Simulation summary

We ran PET-OMat-S (machine-learned potential) on PdPtSi2 (P2_1/m) and found that its V/N is 15 Å³ per atom.
We ran DFT-PBEsol on Cu3Ge (P-6m2) (-1.5% biaxial strain in the (0001) plane) and found that its V/N is 13 Å³ per atom.
We ran SevenNet-0 (machine-learned potential) on CdHg3S4 (P3m1) and found that its V/N is 27 Å³ per atom.
When S4Se4Sn3Ti (P-3m1) is calculated with vdW-DF, the V/N is 27 Å³ per atom.
As measured, RbBr (Fm-3m) has a volume of 40.65 Å³/atom (diffraction). We ran SevenNet-l3i5 (machine-learned potential) on rock-salt rubidium bromide and found that its V/N is 44 Å³ per atom.
We ran DFT-PBE on AlGaIn2O6 (P-6m2) (+1.6% [0001] uniaxial strain) and found that its V/N is 12 Å³ per atom.
We ran SCAN on Al3AsSb2 (I-4m2) and found that its V/N is 27 Å³ per atom.
When CdS2Zn (Pm) (biaxially strained by +1.5% in the (001) plane) is calculated with PET-OMat-S (machine-learned potential), the V/N is 24 Å³ per atom.
When Se7TeW4 (Cm) (biaxially strained by -1.2% in the (100) plane) is calculated with PET-OMat-S+D3(BJ) (machine-learned potential), the V/N is 20 Å³ per atom.
When MgB2 (P6/mmm) is measured, the volume is 9.68 Å³/atom (diffraction). When AlB2-type magnesium diboride is calculated with DFT-PBE, the V/N is 10 Å³ per atom.
When Li3Fe3NbO8 (R-3m) is calculated with DFT-PBE, the V/N is 10 Å³ per atom.
When MgO6Ti2Zn (R3) (biaxially strained by +1% in the (0001) plane) is calculated with DFT-PBE, the V/N is 11 Å³ per atom.
When Pt2Al3 (P-3m1) is calculated with DFT-PBEsol, the V/N is 16 Å³ per atom.
We ran SevenNet-l3i5 (machine-learned potential) on CaCdO6Si2 (C2/c) and found that its V/N is 13 Å³ per atom.
When HfN4Nb3 (Imm2) (biaxially strained by +1% in the (100) plane) is calculated with DFT-PBEsol, the V/N is 11 Å³ per atom.
As measured, unstrained CdS (F-43m) has a volume of 24.81 Å³/atom (diffraction). When zinc-blende CdS (F-43m) (-3% uniaxial strain along [001]) is calculated with PW91, the V/N is 26 Å³ per atom.